monoclinic N2TiZr(100) [C2/m], 13.3 Å thick; GGA-PBE; density of states within about 0.2 eV of the Fermi energy: 0.379 states/eV per atom
AlVTe4 [P2/m], sheet, 2 layers; PBE+D3(BJ); density of states within about 0.2 eV of the Fermi energy: 0.584 states/eV per atom; spin polarization P close to the Fermi level: 37.65 %
trigonal MoS2Se2Sn [P3m1], Sc_Sn, 1 out of 4; PBE+D3(BJ); density of states within about 0.4 eV of the Fermi energy: 0.205 states/eV per atom
trigonal Co2NiSi6 [P-3m1], Al_Co, Al doping level: 12.5%; LDA; density of states within about 0.4 eV of the Fermi energy: 0.252 states/eV per atom
ScAu2, (001) film, about 13 Å thick, with Ag for the outermost Au; r²SCAN (remark: doubtful); density of states within about 0.2 eV of the Fermi energy: 0.514 states/eV per atom
rhombohedral AlInO3 [R32]; LDA; static dielectric constant κ: 12.4
B1 ClRb(001), 16.3 Å thick; PBE+D3; CBM depth below vacuum: 1.18 eV [lab value: ClRb (Fm-3m): electron affinity = 0.5 eV (film, photoelectric yield with synchrotron radiation)]
alpha-CTa2(10-10) [P-3m1], 10.8 Å thick; GGA-PBE; ⟨dNN⟩: 2.162 Å; extent of the slab's atomic coordinates along the surface normal: 9.467 Å; minimum interatomic distance: 2.106 Å